First-principles data

According to r2SCAN+rVV10, NbNi2 [P6/mmm] has a volume of 12.9 Å³ per atom.

At the PET-OMAD-S (machine-learned potential) level, hexagonal PdSbSr [P-6m2, No. 187] ([1-100] axis strained uniaxially by +3%) shows a volume of 26.3 Å³ per atom.

According to BEEF-vdW, La2AlTe [Cmcm] has a volume of 32.5 Å³ per atom.

At the r2SCAN level, monoclinic GaN2Sc [Cm, No. 8] ([010] axis strained uniaxially by -2%) shows a volume of 12.4 Å³ per atom.

At the r2SCAN+D3(BJ) level, tetragonal Na2NbO4Tl [I-42m, No. 121] ((001) plane strained biaxially by -2%) shows a volume of 16.1 Å³ per atom.

According to rigid-ion Morse (force field), tetragonal strontium titanate [I4/mcm, No. 140] ([100] axis strained uniaxially by +2%) (remark: doubtful) has a volume of 12.2 Å³ per atom. In the lab, unstrained SrTiO3 (I4/mcm) shows a volume of 11.84 Å³/atom (diffraction).

At the SOGGA level, tetragonal AlCaMgZn2 [I-4m2, No. 119] ((001) plane strained biaxially by +0.75%) shows a volume of 20.3 Å³ per atom.

At the revTPSS level, beta-molybdenum monoboride [Cmcm, No. 63] ((100) plane strained biaxially by +1.2%) shows a volume of 10.4 Å³ per atom. In experiments on unstrained MoB (I41/amd), the volume is 10.23 Å³/atom (diffraction).